Measurements on Ni3(BO3)2 (Pnnm) find a = 4.459, b = 5.396, c = 8.297 Å (diffraction, on the paper's own axes). Calculations on trinickel diborate kotoite with r²SCANh yield a unit-cell parameter a of 4.447 angstrom, a unit cell dimension b of 5.387 angstrom and a unit-cell parameter c of 8.271 angstrom.

In the lab, ZnTe (F-43m) shows a formation enthalpy of -120 kJ/mol (zincblende (B3), 298 K). Calculations on zinc-blende ZnTe with SCAN yield a ΔEf of -0.48 eV per atom.

When BiCu3S3 (P212121) is measured, a = 6.716, b = 7.723, c = 10.395 Å (diffraction, on the paper's own axes). Calculations on BiCu3S3 (space group P212121) with AM05 yield a unit-cell parameter a of 6.571 angstrom, a unit cell dimension b of 7.421 angstrom and a unit-cell parameter c of 10.491 angstrom.

Calculations on L21 Ni2NbAl with revPBE+D3 yield an average volume per atom of 12.8 Å³/atom.

With PBE0, we obtain for CsPbI2Br (space group Pnma) (on the r2SCAN+rVV10 structure) a calculated band gap of 3.00 eV.

Calculations on spinel CuRh2S4 (space group Fd-3m) with r²SCAN+D3 yield a net spin moment of 0.00 Bohr magnetons per atom.

Calculations on FeGa3 (iron trigallide) (space group P42/mnm) with r²SCAN+rVV10 yield a cohesive energy (Ec) of 3.62 eV per atom.

When ZrCr2 (Fd-3m) is measured, the bulk modulus is 162 GPa (C15). With PBE+D3, we obtain for C15 ZrCr2 a bulk modulus B0 of 191 GPa.

With r²SCAN+rVV10, corrected for spin-orbit coupling, we obtain for BiVO2(SeO3)2 (space group P21/c) a ΔEf of -1.43 eV per atom.

Experiment gives HgTe (F-43m) a zone-centre TO phonon of 14.63 meV (zinc blende, 290 K, neutron scattering). With revPBE, we obtain for zinc-blende mercuric telluride a zone-center transverse-optic mode frequency ωTO of 88.8 1/cm.

With r²SCAN+D4, we obtain for MgFe2O4 (space group Imma) (remark: the highest of several in any direction; with HSE06's ε∞) a zone-centre longitudinal optic mode frequency of 748 1/cm.

As measured, OsO4 (C2/c) has a formation enthalpy of -94.2 kcal/mol (yellow, 298 K). Calculations on OsO4 (osmium(VIII) oxide) (space group C2/c) with HSE06 yield a ΔEf of -0.80 eV per atom.

As measured, Pb (Fm-3m) has a C44 of 14.4 GPa (fcc, single crystal, 298 K). Calculations on fcc metallic lead with B3LYP yield an elastic stiffness c33 of 47.6 GPa, an elastic stiffness c44 of 11.5 GPa and an elastic stiffness c66 of 11.5 GPa.

With B3LYP, we obtain for EuCdGeSe4 (space group Ama2) an average volume per atom of 30.0 Å³/atom.

Experiment gives SbSeI (Pnma) a volume of 31.15 Å³/atom (diffraction). Calculations on SbSeI (antimony selenide iodide) (space group Pnma) with r²SCAN+D3 yield an average volume per atom of 32.2 Å³/atom.

In the lab, UB4 (P4/mbm) shows a formation enthalpy of -245.6 kJ/mol (tetragonal, 298 K). Calculations on UB4 (uranium tetraboride) (space group P4/mbm) with revPBE yield a ΔEf of -0.52 eV per atom.

In experiments on BiSCl (Pnma), a = 7.75, b = 3.994, c = 9.976 Å (powder X-ray diffraction, on the paper's own axes). With vdW-DF-cx, we obtain for demicheleite-(Cl) (bismuth sulfide chloride) a unit-cell parameter a of 7.756 angstrom, a unit cell dimension b of 3.970 angstrom and a unit-cell parameter c of 9.829 angstrom.

In experiments on Cs2Hg6S7 (P42nm), the volume is 27.62 Å³/atom (215 K, diffraction). Calculations on Cs2Hg6S7 (space group P42nm) with BEEF-vdW yield an average volume per atom of 30.1 Å³/atom.

As measured, Ca2N (R-3m) has a = 3.62 Å. With r²SCANh, we obtain for Ca2N (space group R-3m) a unit-cell parameter a of 3.593 angstrom and a unit-cell parameter c of 19.336 angstrom.

Calculations on half-Heusler titanium nickel stannide with LDA yield a calculated minimum vertical gap between the valence and conduction bands of 1.19 eV.

Measurements on Cs2AgBiCl6 (Fm-3m) find a volume of 31.43 Å³/atom (293 K, diffraction). Calculations on caesium silver bismuth chloride double perovskite (space group Fm-3m) with RPBE yield an average volume per atom of 35.8 Å³/atom.

When LaAu2Ge2 (I4/mmm) is measured, a = 4.422, c = 10.45 Å (ThCr2Si2-type tetragonal, 300 K, powder XRD). With MS2, we obtain for LaAu2Ge2 (space group I4/mmm) a unit-cell parameter a of 4.419 angstrom and a unit-cell parameter c of 10.413 angstrom.

Calculations on scheelite-type SrMoO4 (space group I41/a) with BLYP yield a maximum phonon frequency at Γ with the non-analytical term correction of 867 1/cm.

Calculations on Sr4V2O4(Se2O5)(SeO3)4 (space group Fdd2) with r2SCAN yield a cohesive energy (Ec) of 4.69 eV per atom.